First-principles data

- manganese(II) phosphide [P4₂/mcm]: r²SCAN+rVV10 formation enthalpy -0.5 eV per atom
- VO [P-6m2]: r²SCAN+U formation enthalpy -1.8 eV per atom [lab value: VO (Fm-3m): formation enthalpy -431.7 kJ/mol (298 K, Kubaschewski thermochemical tables)]